First-principles data

Q: What does PET-OMat-S (machine-learned potential) give for ScCu$_4$In [F$\bar{4}$3m] (+0.8% axial strain in the [001] direction)?
A: The lowest zone-center optical phonon frequency (negative if imaginary) is 98.63 cm⁻¹.

Task: estimate the HSE12s result for ZrTi$_3$S$_8$ [R$\bar{3}$m].
Answer: computed energy band gap 0.85 eV

Task: estimate the PET-OMAD-S (machine-learned potential) result for AuAg$_2$Sn$_2$Sb [R$\bar{3}$m].
Answer: enthalpy of formation 0.18 eV per atom

Task: estimate the HSE06 hybrid DFT result for Hg4As5P3 [P1].
Answer: bulk modulus K 54 GPa

Task: estimate the PET-OMat-S+D3(BJ) (machine-learned potential) result for Sr$_4$Te$_2$BrCl$_3$ [Cm].
Answer: arithmetic mean of the Voigt and Reuss shear moduli 14.37 GPa, Hill-averaged Young's modulus 37.79 GPa, highest phonon frequency at q = 0 for the cell used in the calculation 184.0 cm⁻¹, ΔH$_{mix}$ relative to Sr$_2$TeBr$_2$ (P$\bar{3}$m1) and Sr$_2$TeCl$_2$ (P$\bar{3}$m1) 5.233 meV atom⁻¹, Poisson's ratio from the Hill-averaged bulk and shear moduli 0.315 and isotropic aggregate V$_P$ 3.613 km/s

Task: estimate the rev-vdW-DF2 result for TaIrSi [F-43m].
Answer: cell volume per atom 17.4 Å³/atom
In experiments on TaIrSi (Pnma), the volume is 14.64 Å³/atom (diffraction).

Task: estimate the rev-vdW-DF2 result for Mg$_3$Ir$_2$Ag [P4/mmm].
Answer: density of states N(E) averaged over approximately E$_F$ ± 0.4 eV 0.412 states/eV per atom

Q: What does WC give for L21 GdPd$_2$In ((001) biaxial strain, ε$_∥$ = +2%, ε$_⊥$ = 0)?
A: The magnetic moment per atom is 1.79 Bohr magnetons per atom.

Task: estimate the HSE06 hybrid DFT result for Rb3BrI2 [P-3m1] (on the lattice of K3BrI2).
Answer: mean NN distance 3.467 Å and avg. NN distance at the Rb site (6 neighbors) 3.495 Å

Task: estimate the SevenNet-l3i5 (machine-learned potential) result for ZrVSb [I4/mmm].
Answer: elastic stiffness c44 46.55 GPa, Poisson's ratio from the Hill-averaged bulk and shear moduli 0.350, isotropic aggregate V$_P$ 5.250 km/s, polycrystalline transverse sound velocity 2.521 km/s and Debye temperature from elastic constants 313.4 K

Q: What does PET-OMat-S+D3(BJ) (machine-learned potential) give for BiAsSe3 [R3m] (at 3 GPa)?
A: The lowest zone-center optical phonon frequency (negative if imaginary) is 56.98 cm⁻¹.

Q: What does r2SCAN meta-GGA give for SnSi4 [C2/m] (remark: without LO-TO splitting)?
A: The highest-frequency Γ mode without LO–TO splitting is 495 cm⁻¹.

Q: What does PBEsol+DMFT give for MoZn$_3$ [Pm$\bar{3}$m]?
A: The maximum long-time d-shell magnetic moment in the paramagnetic phase is 0.052 μ_B, the largest instantaneous d-shell magnetic moment is 1.653 μ_B and the QP mass enhancement is 1.097.

Task: estimate the PBEsol+D3(BJ) result for LiHgBr$_3$ [C2/m] (+1% (001) biaxial strain).
Answer: cell volume per atom 26.5 Å³/atom

Task: estimate the HSE06 hybrid DFT result for LaBiAl$_2$O$_6$ [Imm2] (+3% axial strain along [100] at fixed cross-section).
Answer: mean NN distance 1.982 Å, minimum first-shell coordination distance d$_{min}$ of Bi 2.324 Å and largest Bi–ligand distance in the first coordination shell 3.093 Å

Q: What does DFT (PBEsol) give for ZnInGaSeS$_2$Te [P1] (remark: doubtful)?
A: The relative permittivity ε$_r$ (electronic contribution, averaged over directions) is 7.790 and the long-wavelength index of refraction (isotropic average) is 2.791.